SevenNet-0 (machine-learned potential) gives AgCu2Sn (Amm2, No. 38) an incompressibility of 98 GPa.

Experimentally, Ag2Te (P21/c) has a bulk modulus of 66.48 GPa (monoclinic beta-Ag2Te, powder, 300 K, high-pressure XRD). SevenNet-0 (machine-learned potential) predicts that β-Ag2Te (P2_1/c, No. 14) has an incompressibility of 49 GPa.